Simulation summary

| crystal | space group | system | method | remark | volume [Å³ per atom] | lab value |
|---|---|---|---|---|---|---|
| Cu-Ni-Al compound Cu₂NiAl | F-43m | - | PET-OMat-S (machine-learned potential) | - | 12.0 | - |
| HfTa2W2C5 | Imm2 | -1.2% uniaxial strain along [010] | DFT-r2SCAN | - | 11.0 | - |
| SnMoO₄ (tin molybdenum oxide) | Cmmm | under biaxial strain of +1% in the (001) plane | DFT-PBE | - | 12.4 | - |
| ZrTi₃N₄ (zirconium titanium nitride) | Cmmm | under biaxial strain of +0.8% in the (001) plane | DFT-r2SCAN | - | 10.3 | - |
| Ni-Pt-Pd compound Ni₉Pt₂Pd | P4/mmm | - | DFT-PBE | - | 12.2 | - |
| L12 Pd₃Fe | - | - | optB88-vdW | - | 14.7 | - |
| WP₂ (tungsten phosphide) | C2/m | - | DFT-PBE | - | 14.8 | volume = 14.60 Å³/atom (diffraction) |
| Ba₂TiNbO₆ (barium titanium niobium oxide) | P4/mmm | - | MACE-MPA-0 (machine-learned potential) | - | 13.8 | - |
| SnGeSe₂ | R-3m | - | DFT-PBE | - | 25.2 | - |
| zinc-blende InSb | F-43m | - | DFT-PBE | - | 36.5 | volume = 33.98 Å³/atom (diffraction) |
| In3AlP2As2 | Pm | - | DFT-PBEsol | - | 25.4 | - |
| WMoN₂ (tungsten molybdenum nitride) | Pmm2 | - | DFT-r2SCAN | - | 10.2 | - |
| TiSi2O6 | C2 | - | DFT-PBEsol | - | 14.8 | - |
| W2GeSi3 | Cm | -1% uniaxial strain along [001] | DFT-PBEsol | - | 13.7 | - |
| Sc₂ZrGeO₇ | Cmc2₁ | - | DFT-PBE | - | 12.2 | - |
| Si₈Ge₇C | F-43m | under biaxial strain of +1% in the (001) plane | PET-MAD-S 1.6 (machine-learned potential) | - | 19.9 | - |
| TiAlO₃ (titanium aluminum oxide) | R3c | - | DFT-PBEsol | - | 9.5 | - |
| Ni-Mn-Ga compound Ni₂MnGa | Fm-3m | under biaxial strain of +1.5% in the (111) plane | DFT-PBEsol | - | 11.9 | - |
| SnGeSi₂O₈ | C2 | - | SevenNet-l3i5 (machine-learned potential) | - | 16.3 | - |
| Ge₂Si | Imm2 | - | DFT-PBE | - | 22.8 | - |
| tausonite (SrTiO₃) | - | - | rSCAN | - | 11.9 | volume = 11.85 Å³/atom (diffraction) |
| ZnCr2Se4 | Fd-3m | - | SevenNet-0 (machine-learned potential) | - | 21.3 | - |
| BaMgBiCl | P4/nmm | - | DFT-PBEsol | - | 35.4 | - |
| Ti-Co-Ta compound TiCo₂Ta | P4/mmm | - | SevenNet-0 (machine-learned potential) | doubtful: it relaxed to a cell whose proportions differ from the given one's by over 8% | 13.9 | - |